Computed values

At the DFT-r2SCAN level, tetragonal B2O3 [#136] shows a calculated density of 2.76 g/cm³ and an atomization energy per atom of 6.64 eV/atom. Experiment gives B2O3 (amorphous, vitreous) a density of 1.844 g/cm³ (298 K). Experiment gives B2O3 (phase not stated) a cohesive energy of 3145.7 kJ/mol (298.15 K, enthalpy of atomisation at 298 K).
At the DFT-HSE06 level, triclinic BiCuW2O8 [#2] shows an average volume per atom of 13.5 Å^3/atom. As measured, BiCuW2O8 (P1) has a volume of 13.12 Å³/atom (diffraction).
According to DFT-r2SCAN, tetragonal Nb2RuB2 [#127] has an average volume per atom of 11.9 Å^3/atom.
At the r2SCAN+rVV10 level, BaCu2S2 [I4/mmm] shows an average volume per atom of 18.8 Å^3/atom. Measurements on BaCu2S2 (Pnma) find a volume of 19.67 Å³/atom (diffraction).